We ran LDA on Fe2Si (space group P-3m1) (+1% (0001) biaxial strain) and found that its net spin moment is 0.6 μB per atom.
When Hf2TiPd4P4 (space group Pm) is calculated with PET-OMAD-S (machine-learned potential) (remark: without LO-TO splitting), the highest phonon wavenumber at q = 0 (without LO–TO splitting) is 385 cm⁻¹.
When C12H12N2Te2 (space group P-1) is calculated with HSE06+D3, the mean atomic volume is 12 A^3/atom. As measured, it has a volume of 11.63 Å³/atom (93 K, diffraction).
We ran rVV10 on C8H18N2O4 (space group C2/m) (remark: doubtful) and found that its hole effective mass (harmonic mean over directions) is 4.163 m_0.